DFT results

| compound | space group | case | functional | atomic volume [Å3/atom] | experiment |
|---|---|---|---|---|---|
| C54 titanium digermanide | Fddd | - | DFT (LDA) | 15.1 | volume = 15.97 Å³/atom (diffraction) |
| Pb3Sn2Se2Te3 | Imm2 | - | PET-MAD-S 1.6 (machine-learned potential) | 32.0 | - |
| magnetite (Fe3O4) | Fd-3m | -1.5% uniaxial strain along [001] | DFT (r2SCAN) | 10.7 | unstrained Fe3O4 (Fd-3m): volume = 10.57 Å³/atom (diffraction) |
| HfAgGa2 | P4/mmm | - | DFT (r2SCAN) | 17.1 | - |
| SrCu2 | I41/amd | - | MS1 | 22.1 | - |
| In2Al3As5 | I-4m2 | at 1 GPa | PET-MAD-S 1.6 (machine-learned potential) | 24.6 | - |
| MgZn4SSe4 | R3m | at 3 GPa | PET-OMat-S (machine-learned potential) | 22.4 | - |
| NbNi2Si3 | Cm | - | MS-B86bl | 14.1 | - |